According to PBEsol, the (11-20) surface of V2CSn MAX phase (P63/mmc) (4.6 Å film) has a computed energy band gap of 0.00 eV.
According to sX-LDA, SrAuP (No. 194) has a computed energy band gap of 0.00 eV.
According to HSE06, the Rh$_{2}$AgZn$_{3}$(010) surface (No. 65) (film thickness 12.7 Å) has a computed energy band gap of 0.00 eV.
According to PBEsol, Fe$_{5}$Co$_{2}$Rh (No. 139) has a computed energy band gap of 0.00 eV.
At the SCAN+rVV10 level, Li2CuPS4 (Aem2) shows a computed energy band gap of 2.23 eV.
At the r2SCAN level, Ca$_{2}$LaInSe$_{4}$ (No. 10) (remark: doubtful: the gap is so narrow that the bands may be crossed or inverted) shows a computed energy band gap of 0.10 eV.
At the OFR2 level, ZrTi$_{6}$SnSi$_{3}$ (No. 160) shows a computed energy band gap of 0.00 eV.
According to PBEsol, the ZrPdIn$_{2}$(110) surface (No. 123) (film thickness 9.1 Å) has a computed energy band gap of 0.00 eV.
According to PBEsol, the Sc$_{5}$Sb$_{4}$S(100) surface (No. 139) (film thickness 8.1 Å) has a computed energy band gap of 0.00 eV.
According to LDA, a slab cut parallel to the (11$\bar{2}$0) plane of ordered Mg$_{0.5}$Hg$_{0.5}$I (~8 Å thick, indexed on the ordered crystal's axes) has a computed energy band gap of 1.92 eV.
According to HSE06, AuHgS (No. 12) has a computed energy band gap of 1.54 eV.
According to PBEsol, the (100) surface of Rh3CuGa4 (I4/mmm) (6.0 Å film) has a computed energy band gap of 0.00 eV.
According to LDA, MnPd$_{4}$Zn$_{3}$ (No. 47) has a computed energy band gap of 0.00 eV.
At the PBEsol level, the LaIr$_{2}$GeP(100) surface (No. 129) (film thickness 8.3 Å) shows a computed energy band gap of 0.00 eV.
At the HSE06 level, the (100) surface of Ca2Pd2Ge (C2/c) (9.4 Å film) shows a computed energy band gap of 0.00 eV.
At the HISS level, the MgSiPAs(010) surface (No. 9) (film thickness 8.3 Å) shows a computed energy band gap of 1.80 eV.
According to SOGGA, the ordered Cd$_{0.2}$Zn$_{0.8}$Se$_{0.8}$Te$_{0.2}$(11$\bar{2}$0) surface (No. 160) (film thickness 4.1 Å) has a computed energy band gap of 2.33 eV.
At the HSE06 level, the Zr$_{4}$TaC$_{4}$(100) surface (No. 87) (film thickness 10.9 Å) shows a computed energy band gap of 0.00 eV.
According to r²SCAN+D3(BJ), TaSe$_{3}$ (No. 11) has a computed energy band gap of 0.00 eV. In experiments on it, the band gap is 0 eV (a metal, no gap).
According to HSEsol, the (010) surface of CsAsH (C2/m) (8.5 Å film) has a computed energy band gap of 0.57 eV.
At the PBEsol level, the Nb$_{3}$Rh(110) surface (No. 225) (film thickness 4.5 Å) shows a computed energy band gap of 0.00 eV. When bulk Nb3Rh (Pm-3n) is measured, the band gap is 0 eV (a metal, no gap).
According to r2SCAN, the CoGa$_{2}$(100) surface (No. 139) (film thickness 5.9 Å) has a computed energy band gap of 0.00 eV.
At the LDA level, Cd$_{2}$SnPbP$_{3}$Sb (No. 1) shows a computed energy band gap of 0.00 eV.
At the LDA level, KTl (No. 194) shows a computed energy band gap of 0.00 eV.
At the MS2 level, Sn$_{2}$PbSi$_{3}$C$_{4}$Ge$_{2}$ (No. 1) shows a computed energy band gap of 0.00 eV.
According to HSE06, the HfCo$_{6}$Si$_{6}$(10$\bar{1}$1) surface (No. 191) (film thickness 11.0 Å) has a computed energy band gap of 0.00 eV.
At the PBEsol level, the ordered Sn$_{0.25}$Si$_{0.75}$(010) surface (No. 44) (H-passivated thin film, t = 13.2 Å) shows a computed energy band gap of 0.24 eV.
At the HSE06 level, the MgBe$_{2}$P$_{2}$(11$\bar{2}$0) surface (No. 164) (film thickness 9.1 Å) shows a computed energy band gap of 1.50 eV.
At the MGGAC level, the (110) surface of Ga2PBi (I-42d) (10.4 Å film) shows a computed energy band gap of 1.04 eV.
According to optB88-vdW, the PdSe$_{2}$(010) surface (No. 205) (film thickness 12.0 Å) has a computed energy band gap of 0.00 eV. When bulk PdSe2 (Pbca) is measured, the band gap is 0.4 eV (powder, resistivity).
According to r²SCAN+D3(BJ)-ATM, the (10-10) surface of NbCu2 (P6/mmm) (11.0 Å film) has a computed energy band gap of 0.00 eV.
According to r2SCAN, the (110) surface of Sr2MgZn (P4/mmm) (5.5 Å film) has a computed energy band gap of 0.00 eV.